Simulation summary

| Formula | Space group | System | Method | Remark | Result | measured |
|---|---|---|---|---|---|---|
| YZr₃N₄ | Pm3̄m | neutral carbon in an interstitial position (Cᵢ), 32-atom supercell | PBEsol | - | density of states within about 0.4 eV of the Fermi energy 0.256 states/eV per atom | - |
| Ba₂As | Pnma | neutral vacancy on the barium sublattice (VBa) (10-fold site), 24-atom supercell | LDA | - | density of states within about 0.4 eV of the Fermi energy 0.814 states/eV per atom | - |
| In₆P₂As₃Sb | P2/m | neutral vacancy on the phosphorus sublattice (VP), 24-atom supercell | r2SCAN-L | - | density of states within about 0.4 eV of the Fermi energy 0.347 states/eV per atom | - |
| zincblende MnTe | - | - | PBEsol | - | density of states within about 0.4 eV of the Fermi energy 0.688 states/eV per atom; spin polarization ratio near the Fermi energy -60.95 %; modulus of rigidity (Hill average) 9.92 GPa; E_Hill 27.22 GPa; maximum atom-resolved spin moment 4.382 μ_B; Poisson's ratio (Hill) 0.373 | MnTe (F-43m): Young's modulus 34 GPa (film, nanoindentation on the); MnTe (NiAs type, P63/mmc): ordered moment 5 μB (for Mn) |
| Mn5Si3-type Zr₅Si₃ | P6₃/mcm | chromium incorporated on the zirconium sublattice (CrZr) (8-fold site), sublattice concentration 1/20 | HSE06 | - | density of states within about 0.4 eV of the Fermi energy 0.418 states/eV per atom | - |
| HfAg₅ | P4/mmm | - | optB88-vdW | - | density of states within about 0.4 eV of the Fermi energy 0.496 states/eV per atom | - |
| TaTi2Si3 | P2/m | neutral Si vacancy (next to 4 Si, 4 Ta and 4 Ti), 36-atom cell | SG4 | - | density of states within about 0.4 eV of the Fermi energy 0.629 states/eV per atom | - |
| PdPtNi₂Ge₂ | P4mm | - | TM | - | density of states within about 0.4 eV of the Fermi energy 0.243 states/eV per atom | - |
| Pt₂Pd₄GeSi₂ | P1 | neutral antisite palladium on the platinum sublattice (PdPt) (3-fold site), 27-atom supercell | r2SCAN+D3(BJ)+SOC | - | density of states within about 0.4 eV of the Fermi energy 0.213 states/eV per atom | - |
| Cr2MnPd9 | P4/mmm | Cu substituting for Pd (site 3 of 4), 1 in 36 | r2SCAN | - | density of states within about 0.4 eV of the Fermi energy 1.112 states/eV per atom; spin polarization ratio near the Fermi energy 32.26 %; maximum atom-resolved spin moment 4.310 μ_B | - |
| Ti₂RuNi₂Al₅ | P4/mmm | - | BEEF-vdW | - | density of states within about 0.4 eV of the Fermi energy 0.618 states/eV per atom | - |
| Y₂Fe₂Ga | P2/m | - | LDA | - | density of states within about 0.4 eV of the Fermi energy 0.972 states/eV per atom | - |
| WSTe | F4̄3m | chlorine incorporated on the sulfur sublattice (ClS), sublattice concentration 1/16 | r2SCAN | doubtful: the cells may differ in a second way, such as a distortion that only some of them made, so their differences needn't come from the stated change | density of states within about 0.4 eV of the Fermi energy 0.620 states/eV per atom | - |
| Mo₂AsP | P6̄m2 | - | r2SCAN+D3(BJ)-ATM | - | density of states within about 0.4 eV of the Fermi energy 0.413 states/eV per atom | - |
| Ti₂CGe | R3̄m | molybdenum incorporated on the titanium sublattice (MoTi), sublattice concentration 1/14 | HSE06 | - | density of states within about 0.4 eV of the Fermi energy 0.405 states/eV per atom | - |
| CaY₂In₉ | P4/mmm | tin incorporated on the indium sublattice (SnIn) (site 1 of 4), sublattice concentration 1/18 | PBEsol | - | density of states within about 0.4 eV of the Fermi energy 0.457 states/eV per atom | - |
| NbNiB | P6̄2m | titanium incorporated on the niobium sublattice (TiNb), sublattice concentration 1/9 | HSE06 | doubtful: the average over energy may be far from the value at the Fermi level itself, and can even change the other way | density of states within about 0.4 eV of the Fermi energy 0.387 states/eV per atom | - |
| MoN | P3m1 | V substituting for Mo, 1 in 18 | PBEsol | - | density of states within about 0.4 eV of the Fermi energy 0.533 states/eV per atom | - |
| Cu₃AlTe₄ | P4̄3m | tin incorporated on the aluminum sublattice (SnAl), sublattice concentration 1/4 | rVV10 | - | density of states within about 0.4 eV of the Fermi energy 0.494 states/eV per atom | - |
| Y₂Pd₆Sb₃ | P31m | germanium incorporated on the antimony sublattice (GeSb), sublattice concentration 1/9 | PBEsol | - | density of states within about 0.4 eV of the Fermi energy 0.433 states/eV per atom | - |
| La4Ge3 | I-43d | Bi substituting for Ge, 1 in 12 | SCAN | doubtful | density of states within about 0.4 eV of the Fermi energy 0.545 states/eV per atom | - |
| CaMgSn | Pnma | - | PBEsol | - | density of states within about 0.4 eV of the Fermi energy 0.198 states/eV per atom | - |
| Rh₂PtIn | I4/mmm | silver incorporated on the indium sublattice (AgIn), sublattice concentration 1/8 | r2SCAN+rVV10+SOC | - | density of states within about 0.4 eV of the Fermi energy 1.027 states/eV per atom | - |
| Y₈CSe₃S₄ | R3̄m | - | rSCAN | - | density of states within about 0.4 eV of the Fermi energy 0.338 states/eV per atom | - |
| Ga₂Al₃ | R3̄m | neutral vacancy on the aluminum sublattice (VAl) (next to 9 Al and 3 Ga), 65-atom supercell | PBEsol | - | density of states within about 0.4 eV of the Fermi energy 0.381 states/eV per atom | - |
| Al₈C₃N₄ | R3̄m | bromine incorporated on the carbon sublattice (BrC) (4-fold site), sublattice concentration 1/9 | r2SCAN+D3(BJ) | - | density of states within about 0.4 eV of the Fermi energy 0.136 states/eV per atom | - |
| Nb₂IrRh | P4/mmm | neutral hydrogen in an interstitial position (Hᵢ), 32-atom supercell | HSE03 | - | density of states within about 0.4 eV of the Fermi energy 0.676 states/eV per atom | - |
| BaCaN₄ | C2 | neutral antisite calcium on the barium sublattice (CaBa), 24-atom supercell | r2SCAN | - | density of states within about 0.4 eV of the Fermi energy 0.473 states/eV per atom | - |
| V2Cl3Br3 | P-62m | - | r2SCAN+rVV10 | - | density of states within about 0.4 eV of the Fermi energy 0.501 states/eV per atom; spin polarization ratio near the Fermi energy 99.97 %; maximum atom-resolved spin moment 1.928 μ_B | - |
| A15 V₃Pt | - | copper incorporated on the platinum sublattice (Cu_Pt), sublattice concentration 1/8 | r2SCAN | - | density of states within about 0.4 eV of the Fermi energy 1.146 states/eV per atom | - |
| GdSn₃ | P4/mmm | - | r2SCAN | - | density of states within about 0.4 eV of the Fermi energy 0.504 states/eV per atom; maximum atom-resolved spin moment 7.186 μ_B | - |
| RuNi₃Si₂ | Pmc2₁ | - | PBEsol | - | density of states within about 0.4 eV of the Fermi energy 0.595 states/eV per atom | - |